DFT results

NZr<sub>3</sub> (#182) by r2SCAN-L (remark: doubtful: the average over energy may be far from the value at the Fermi level itself, and can even change the other way) → N(E) within ~0.2 eV of E<sub>F</sub> 0.599 states/eV per atom
Rb3SbF6 (R3) by HSE06 → computed smallest direct gap 5.705 eV
PdCo3GeSi3 (R3) by HSE12 → N(E) within ~0.2 eV of E<sub>F</sub> 0.266 states/eV per atom
CaPtRhSi<sub>2</sub> (#119) by PBEsol → R at 589 nm 53.08 %, refractive index at 589 nm 2.197, extinction coefficient k at 589 nm 2.917, refractive index at 193 nm 1.756, extinction coefficient k at 193 nm 1.704
AuCd<sub>3</sub>Sr<sub>4</sub> (#25) by HSE06 → heat of formation -0.39 eV atom⁻¹
LiZrCoPb (F-43m) by PBEsol+DMFT → largest screened d-shell local moment in the paramagnetic phase 0.049 μ_B, largest equal-time local magnetic moment of any d shell 1.400 μ_B
Al<sub>2</sub>Ta<sub>2</sub>W<sub>3</sub> (#166) by optB88-vdW (remark: doubtful: it includes the strain energy of another functional's geometry) → heat of formation 0.01 eV atom⁻¹
AlSbSe (#8) by r2SCAN+rVV10 → density 4.263 g/cc, ⟨d<sub>NN</sub>⟩ 2.506 Å, a-axis lattice constant 15.71 Å, length of lattice vector b 3.908 Å, cell length c 6.289 Å, angle between the a and c axes of the conventional cell 113.3 degrees
Y2C electride (R-3m), +5.4% shear strain between [0001] and [11-20] by HSE06 → computed energy gap 0.00 eV; vs lab value: unstrained Y2C (R-3m): band gap 0 eV (metallic, no gap)
Cs<sub>4</sub>Cu<sub>2</sub>PSb (#38) by r2SCAN (remark: without LO-TO splitting) → top zone-centre optical mode 359 1/cm
Ni4AgPdSn8 (C2/m), -3% biaxial strain in the (001) plane, other dimensions held by vdW-DF-cx → N(E) within ~0.4 eV of E<sub>F</sub> 0.330 states/eV per atom
PbPdS (#29) by PBEsol → atomic volume 20.1 Å3/atom
Ba<sub>2</sub>HfO<sub>4</sub> (#139), -1% biaxial strain in the (110) plane by HSE06@PBE → computed smallest direct gap 5.187 eV
Co<sub>4</sub>Fe<sub>8</sub>GaGe<sub>3</sub> (#215) by r2SCAN → elastic stiffness constant C<sub>44</sub> 139.3 GPa, largest local spin magnetic moment μ<sub>spin</sub> 2.842 μ_B, isotropic Poisson ratio (VRH) 0.312, polycrystalline longitudinal sound velocity 5.708 km s⁻¹, isotropic aggregate V<sub>S</sub> 2.984 km s⁻¹, θ<sub>D</sub> from elastic constants 439.1 K
FeGaTi (#107) by RPA@PBEsol (remark: doubtful: it includes the strain energy of another functional's geometry) → heat of formation -0.35 eV atom⁻¹
Ag<sub>2</sub>Pt<sub>5</sub>V (#139) by r2SCAN → density 16.72 g/cc, ⟨d<sub>NN</sub>⟩ 2.718 Å, a-axis lattice constant 3.939 Å, cell length c 15.90 Å, mean bond length between the Pt site and its 12 nearest neighbours 2.781 Å
MoN<sub>4</sub>Ru<sub>2</sub>V (#164) by BLYP → N(E) within ~0.2 eV of E<sub>F</sub> 0.834 states/eV per atom
Br<sub>2</sub>O (#141), at 0.5 GPa by HSE06+D3(BJ) → computed energy gap 1.53 eV
β-CCuNS (#160), +0.8% uniaxial strain along [11-20] by WC → computed energy gap 2.11 eV; vs lab value: unstrained CCuNS (beta, hexagonal (rhombohedral), R3m): band gap 3.6 eV (powder, UV-visible absorption)
AsSc<sub>3</sub>Te<sub>4</sub>Zn (#1) by PBEsol (remark: doubtful) → direction-averaged hole mass m<sub>h</sub> (harmonic mean) 2.158 m0
CuIr<sub>3</sub>Si<sub>4</sub>Ti<sub>2</sub> (#115), on the lattice of Zr2Ir3CuSi4 by optB86b-vdW → N(E) within ~0.2 eV of E<sub>F</sub> 0.584 states/eV per atom
BiCu<sub>2</sub>F<sub>4</sub>S<sub>2</sub>Sb (#38) by r2SCAN → direction-averaged hole mass m<sub>h</sub> (harmonic mean) 2.621 m0, median ħω of optical transitions 5.567 eV
C<sub>2</sub>H<sub>6</sub>Mg (#14) by r2SCAN+D3(BJ) → heat of formation -0.11 eV atom⁻¹
AlLaO<sub>5</sub>Ti (#15), -3% biaxial strain in the (001) plane by HSE06 (remark: doubtful) → effective mass of electrons 3.86 m0